Task: estimate the DFT (PBE) result for Co3 Ni5 Si8 in Pm (-1% uniaxial strain along [001]).
Answer: volume 12 Å³/atom

Q: What does PET-OMAD-S (machine-learned potential) give for chalcopyrite CuInTe$_{2}$?
A: The volume is 30 Å³/atom.
In the lab, it shows a volume of 29.33 Å³/atom (diffraction).